Experimentally, Li2In2SiS6 (Cc) has a = 12.074, b = 7.022, c = 12.08 Å (single crystal, 296 K, single-crystal diffraction, on the paper's own axes). When Li2In2SiS6 (Cc) is calculated with r2SCAN, the lattice parameter a is 12.170 Å, the b-axis length is 7.077 Å, the cell length c is 12.150 Å and the beta is 110.04 degrees.
When Ca10Ge16B6O51 (Pba2) is calculated with r2SCAN+D4, the lattice parameter a is 15.078 Å, the b-axis length is 26.310 Å and the cell length c is 4.709 Å.
Experimentally, KIO4 (I41/a) has a = 5.704, c = 12.478 Å (single crystal, 150 K, single-crystal X-ray diffraction). When scheelite-type KIO₄ is calculated with HSE06+D3, the lattice parameter a is 5.696 Å and the cell length c is 12.367 Å.
Measurements on DyVO4 (I41/amd) find a = 7.12, c = 6.29 Å (powder XRD). We ran RPBE on DyVO₄ (I4₁/amd) and found that its lattice parameter a is 7.274 Å and its cell length c is 6.356 Å.